Cu$_3$SbSe$_4$ (R3m), under an applied pressure of 3 GPa / PET-MAD-S 1.6 (machine-learned potential) / cell volume per atom: 22 Å3/atom [experiment: Cu3SbSe4 (I-42m) at ambient pressure: volume = 22.59 Å³/atom (diffraction)]
TaNbS$_2$Se$_2$ (P-6m2), at the lattice parameters of TaReS$_2$Se$_2$ / PBEsol / density of states N(E) averaged over approximately E$_F$ ± 0.2 eV: 0.840 states/eV per atom
Ta3NbC4 (P3m1), on the lattice of Ta3NbN4 / r²SCAN / average nearest-neighbor distance ⟨d$_{NN}$⟩: 2.042 Å / avg. NN distance at the C site (4 neighbors): 2.058 Å
Ga$_5$AlN$_5$P (Cm), under uniaxial strain of +1% in the [010] direction / r2SCAN+rVV10 / cell volume per atom: 13 Å3/atom
SnSi7 (Pm), +1.5% biaxial strain in the (100) plane, other dimensions held / PBE (remark: without LO-TO splitting) / highest Γ-point phonon frequency: 473 cm⁻¹
YNbCoAu (Amm2), at 6 GPa / LDA / density of states N(E) averaged over approximately E$_F$ ± 0.2 eV: 0.515 states/eV per atom / Fermi velocity averaged over the Fermi surface: 3.393 10⁵ m/s
PtInSn (Pmmn) / PBEsol / cell volume per atom: 22 Å3/atom
MnZn (Pm-3m) / WC / magnetic moment: 1.4 μB per atom